{"formula": "zinc squarate", "sg": "No. 12", "xc": "r2SCAN meta-GGA", "theoretical density [g/cc]": 3.01, "E_compound − E_competing phases [meV/atom]": 403, "crystal binding energy relative to isolated atoms [eV per atom]": 5.51}
{"formula": "Na2Nb2Si3O12", "sg": "No. 198", "xc": "r2SCAN meta-GGA", "ΔEf [eV per atom]": -2.82}
{"formula": "Bi2SeI", "sg": "No. 166", "xc": "rev-vdW-DF2", "theoretical density [g/cc]": 7.36, "E_compound − E_competing phases [meV/atom]": 20, "D(EF) [per eV per atom]": 0.05}
{"formula": "Ba2HgO2I2", "sg": "No. 12", "xc": "r2SCAN+rVV10", "magnetic moment per atom [Bohr magnetons per atom]": 0.00}
{"formula": "Ti2NbB4", "sg": "No. 25", "xc": "DFT (PBEsol)", "theoretical density [g/cc]": 5.65, "D(EF) [per eV per atom]": 0.22}
{"formula": "ErPt2B2C", "sg": "No. 139", "xc": "r2SCAN meta-GGA", "ΔEf [eV per atom]": -0.68}
{"formula": "BiRhO3", "sg": "No. 160", "xc": "HSE06 hybrid DFT", "calculated min. direct gap [eV]": 1.99}
{"formula": "LiInP2Se6", "sg": "P-31c", "xc": "r2SCAN+rVV10", "magnetic moment per atom [Bohr magnetons per atom]": 0.00}
{"formula": "InSnF3", "sg": "No. 129", "xc": "r2SCAN meta-GGA", "magnetic moment per atom [Bohr magnetons per atom]": 0.00}
{"formula": "Na3AgSn", "sg": "No. 187", "xc": "r2SCAN+rVV10", "ΔEf [eV per atom]": -0.06}
{"formula": "AcBiO2Se", "sg": "Amm2", "xc": "r2SCAN, for one domain at 0 K", "abs(d33) [pC/N]": 20.5}
{"formula": "CaSc5Al4", "sg": "P4/mmm", "xc": "r2SCAN meta-GGA", "theoretical density [g/cc]": 2.85, "E_compound − E_competing phases [meV/atom]": 63, "crystal binding energy relative to isolated atoms [eV per atom]": 3.99, "D(EF) [per eV per atom]": 0.45}
{"formula": "MoRe2Si", "sg": "Fm-3m", "xc": "r2SCAN meta-GGA", "ΔEf [eV per atom]": -0.02}
{"formula": "BaZnSi", "sg": "No. 194", "xc": "r2SCAN+rVV10", "average volume per atom [Å3/atom]": 26.5, "expt.": "volume = 26.90 Å³/atom (diffraction)"}
{"formula": "KTa2S4", "sg": "No. 25", "xc": "r2SCAN meta-GGA", "magnetic moment per atom [Bohr magnetons per atom]": 0.00}
{"formula": "KVMo2O9", "sg": "No. 8", "xc": "HSE06 hybrid DFT", "calculated Eg [eV]": 3.29}